Calculations on the Sr-Co-Ru compound Sr8Co3Ru (Pm-3m) with HSE06 (remark: doubtful) yield a total magnetic moment per atom of 0.47 μB/atom.

With HSE06, we obtain for SSn4Sr2Te5 (C2/m) an a-axis lattice constant of 7.799 angstrom, a b-axis length of 13.63 angstrom, a unit cell dimension c of 7.804 angstrom, a density of 5.593 g/cm^3, a mean distance to the closest neighbouring atom of 3.098 angstrom and a cell angle beta (conventional cell) of 109.1 °.

With PBEsol, we obtain for LaCuO2 (C2/m) (remark: doubtful: it relaxed to a cell whose proportions differ from the given one's by over 8%) a mean atomic volume of 17.7 Å3/atom. In experiments on LaCuO2 (R-3m), the volume is 18.10 Å³/atom (diffraction).

With rev-vdW-DF2, we obtain for the La-Ru-Zn compound La3RuZn2 (P4/mmm) (remark: without LO-TO splitting) a maximum zone-center phonon frequency (no LO-TO splitting) of 130 cm-1.

Calculations on the Ca-Pt-In compound Ca2PtIn (P4/mmm) with OFR2 (remark: doubtful) yield a mean Fermi speed of 6.518 10⁵ m/s.

Calculations on indium monosulfide (Pnnm) ((001) plane strained biaxially by +1.6%) with HSE06 (remark: doubtful: the result may owe much to the strain of another method's geometry) yield a calculated lowest direct bandgap of 2.471 eV. Experiment gives unstrained InS (orthorhombic, Pnnm) a smallest direct gap of 2.58 eV (single crystal, 10 K, optical absorption).

Calculations on MgAl5 (P1) with HSE06 (remark: doubtful: it includes the strain energy of another functional's geometry) yield a formation energy of 0.05 eV atom⁻¹.

With PBEsol, we obtain for GeI4Li2 (C2/m) an ε_s of 24.0.

With r2SCAN, we obtain for the thallium niobium sulfide Tl3NbS4 (I-43m) a softest optical mode frequency at q = 0 (negative if unstable) of 25.73 cm-1, a relative permittivity ε_r (electronic contribution, averaged over directions) of 6.408, a long-wavelength refractive index n_∞ averaged over polarisation directions of 2.531 and an extraordinary minus ordinary refractive index of 0.000.

With PBEsol, we obtain for SrPdMnSiGe (C2) a mean atomic volume of 18.3 Å3/atom.

With HSE06, we obtain for tungsten(VI) oxide (P-42_1m) ((100) plane strained biaxially by -2.25%) (remark: doubtful: two programs disagree under PBEsol) a mean in-plane normal stress in the tension-positive convention of -2.961 GPa.

With PBEsol, we obtain for Ga2NP (P4/mmm) ((001) plane strained biaxially by -1.2%) (remark: without LO-TO splitting) a maximum zone-center phonon frequency (no LO-TO splitting) of 374 cm-1.

With PBEsol, we obtain for TiRu2IrAl2 (Cmmm) a DOS within ~0.2 eV of E_F of 0.377 states/eV per atom, a G_VRH of 122.6 GPa, an aggregate Young's modulus Y (VRH) of 313.2 GPa, a direction-averaged Drude plasma frequency of 4.634 eV, a directionally averaged resistivity–mean free path product of 13.96 10⁻¹⁶ Ω m² and a VRH Poisson's ratio of 0.277.

With PBEsol, we obtain for B20 cobalt monosilicide (under uniaxial strain of -1.5% in the [111] direction) a mean atomic volume of 10.5 Å3/atom.

Calculations on BaN6 (Fddd) with EV93 (remark: doubtful) yield a direction-averaged hole mass m_h (harmonic mean) of 4.646 m₀.

Calculations on HfTiSe4 (Pmn21) with r2SCAN yield a density of 5.898 g/cm^3, a mean distance to the closest neighbouring atom of 2.481 angstrom, an a-axis lattice constant of 5.191 angstrom, a b-axis length of 5.290 angstrom, a unit cell dimension c of 11.12 angstrom and an average first-shell bond length around the Se site of 2.578 angstrom.